Computed values

Crystal  Space group  Case  Theory  Computed Eg^dir [eV]  experimental value
TlCdBr3  Pnma  -  HISS  4.242  -
AgGaO2  Pna21  (010) surface, 7.1 Å film  hybrid DFT (HSE06)  2.296  bulk AgGaO2 (Pna21): band gap 2.19 eV (powder)
orthorhombic BaCu2S2  -  -  hybrid DFT (HSE06)  2.123  band gap 2.3 eV (α)
TaO2  I41/a  (110) surface, 6.8 Å film  hybrid DFT (HSE06)  1.408  TaO2 (P42/mnm): band gap 0.3 eV (film, spectroscopic ellipsometry)